Calculated properties

Formula	Space group	experiment	Theory	Remark	Result
Hg8Zn7NiO16	C2/m	-	r2SCANh	-	computed band gap 1.9 eV
WZ InP (10-13)	-	InP (F-43m): surface energy 0.86 J/m² (single crystal, (110) face, indentation bend fracture)	r2SCAN+rVV10	-	specific surface energy 0.9 J/m2
Nb5Ga3	I4/mcm	-	revTPSS	-	mass density 8.45 g/cm³; total density of states (TDOS) at E_F 0.58 per eV per atom
C14 Laves phase Re2Y (0001)	-	-	r2SCAN+rVV10	-	work function Φ 2.7 eV
Sn5Te6	R-3m	-	r2SCAN+rVV10	-	cell volume per atom 32 Å3/atom
BaO3Zn2	Immm, orthorhombic	-	a hybrid's calculation of manganese's light (HSE06 ΔSCF on r2SCAN+U's structure, scaled to measurement)	-	emission energy E_em of Mn²⁺ 1.635 eV
Sc5SbTe4	I4/m	-	r2SCAN+rVV10	-	formation energy -1.3 eV per atom
InPtSc	P-62m, hexagonal	-	r2SCAN meta-GGA	-	cell volume per atom 19 Å3/atom
CeRbTe2 (0001)	R-3m, rhombohedral	-	r2SCAN meta-GGA	-	specific surface energy 0.5 J/m2
Tb(SeO3)Cl	Pnma	-	HSE06 hybrid DFT	4f moments left out	total magnetic moment per atom 0.0 μ_B/atom
OsSbTe	P2_1/c, monoclinic	-	r2SCAN+rVV10	-	bulk modulus B 137 GPa
MoSeTe	Pnma, orthorhombic	-	r2SCAN+rVV10	-	total magnetic moment per atom 0.0 μ_B/atom
CoMoO6Te	P2_12_12, orthorhombic	-	r2SCAN+U+rVV10	-	shear modulus 36 GPa; Young's modulus E 92 GPa
Rb2MgSnTe4	I-42m	-	r2SCAN+rVV10	-	bulk modulus B 20 GPa
AlAsCuO5 (011)	P2_1/c, monoclinic	-	r2SCAN meta-GGA	-	specific surface energy 0.8 J/m2
O4SnZr	Cmmm, orthorhombic	-	G0W0 with spin-orbit coupling	-	computed band gap 4.4 eV